Computed values

CaMg₃As₂N₆ [P1]
functional: optB86b-vdW
calculated lowest direct band-gap energy E_dir: 2.810 eV

Ag2GaBO4 [I-4], -0.75% biaxial strain in the (001) plane
functional: N12-SX
calculated lowest direct band-gap energy E_dir: 2.367 eV
total energy per atom referenced to zero strain: 0.617 meV per atom
mean biaxial stress (tension positive): -1.000 GPa

MgZn₄Se₂Te₃ [R3m], on the lattice of MgCd4Se2Te3
functional: HSE06
calculated lowest direct band-gap energy E_dir: 1.019 eV

CuAu-ordered GaAlN₂ [P4̄m2], +1.12% shear strain between [100] and [001]
functional: r2SCAN
calculated lowest direct band-gap energy E_dir: 3.351 eV

Mg₂Pb₃S₅ [R3̄m]
functional: HSE06
calculated lowest direct band-gap energy E_dir: 1.394 eV

Cd₅S₃Te₂ [I4̄m2]
functional: HSE06
calculated lowest direct band-gap energy E_dir: 1.366 eV

Sb₂AsS₂ [C2/m]
functional: r²SCAN+D3(BJ)
calculated lowest direct band-gap energy E_dir: 0.597 eV

2H-molybdenum(IV) telluride [P6₃/mmc], +3% shear strain between [1-100] and [0001]
functional: SCAN
calculated lowest direct band-gap energy E_dir: 1.089 eV
expt.: MoTe2 (P63/mmc): smallest direct gap 1.06 eV (roughly, as the A exciton's energy, at an unstated temperature, by spectroscopic ellipsometry, on exfoliated multilayer flakes)